First-principles data

At the HSE06 level, CuFeO2 in #33 shows a net magnetization of 0.00 μ_B/atom. Measurements on CuFeO2 (delafossite, rhombohedral, R-3m) find a saturation moment per atom of 1.25 μB (powder, in a saturating field, 8 K, pulsed-field magnetization). At the r2SCAN level, Al2W3N6 in #63 shows an atomic volume of 10.5 Å³/atom. According to r2SCAN, CaPt3P2F2 in #2 (spin-unpolarized) has a density ρ of 9.33 g/cm3, an atomization energy per atom of 5.27 eV atom⁻¹ and a DOS at the Fermi level of 0.238 per eV per atom. According to r2SCAN+rVV10, fluorite-type SrF2 has a bulk modulus of 77 GPa. In the lab, it shows a bulk modulus of 69.87 GPa (fluorite, single crystal, from stiffness constants). According to r2SCAN+U, Na-ordered P2-NaCo2O4 in Pmmn has a formation enthalpy of -1.33 eV atom⁻¹. According to r2SCAN, Be23Si5N22 in #6 has a G of 178 GPa and a Young's modulus E of 424 GPa. At the r2SCAN level, Ti3GaB8 in #191 shows an atomic volume of 8.6 Å³/atom. At the r2SCAN+U level, NiFeHfO5 in #29 shows a net magnetization of 0.16 μ_B/atom. At the r2SCAN level, CuIn2Ge2N5 in #1 shows a net magnetization of 0.00 μ_B/atom. At the r2SCAN+rVV10 level, CsCe(BO3)(CO3) in #9 shows a calculated energy gap of 1.68 eV. According to r2SCAN, BaRh2SiS6 in #2 has a formation enthalpy of -1.07 eV atom⁻¹. At the r2SCAN+rVV10 level, La2SnO5 in P-3m1 shows a calculated energy gap of 0.48 eV. At the HSE06 level, Ca2ReO4 in #61 shows a formation enthalpy of -2.39 eV atom⁻¹. According to r2SCAN, Cu3GaO3 in #1 has a formation enthalpy of -1.04 eV atom⁻¹. At the r2SCAN level, Ta3N4 in #62 shows a formation enthalpy of -1.32 eV atom⁻¹. At the r2SCAN level, hexagonal Co3N shows a net magnetization of 0.00 μ_B/atom. According to r2SCAN+U, Fe11Mo6O32 in #111 (remark: the magnetic order is undecided) has a site magnetic moment (max.) of 3.92 μ_B and a net magnetization of 0.25 T. At the r2SCAN+U level, Cu3O4 in #14 shows a formation enthalpy of -0.62 eV atom⁻¹. According to PBEsol+DMFT at 600 K with a fixed double counting, Ni2Pt7 in #162 has a magnetic-ion contribution to the states at the poorer edge of the DMFT gap (0 if there is no gap or a wide band sets it) of 0.00 %. At the r2SCAN level, Cr5Mn4FeH10 in P4/m shows a bulk modulus of 142 GPa. At the r2SCAN level, the (311) surface plane of La2TiO5 in #36 shows a surface energy γ of 0.85 J m-2. At the r2SCAN+U level, PtAu2CrO6 in #7 (remark: the magnetic order is undecided) shows a site magnetic moment (max.) of 2.15 μ_B, a net magnetization of 0.20 T, an absolute spin polarisation at the Fermi level of 74 % and an energetic preference for ferromagnetism over the lowest-lying alternative ordering of 0.0 meV per magnetic atom. According to r2SCAN, SrZrAs2 in #166 has a bulk modulus of 73 GPa. According to r2SCAN+U, Mn2WO4 in #227 has a density ρ of 6.93 g/cm3 and a ΔE vs. competing phases of 212 meV atom⁻¹.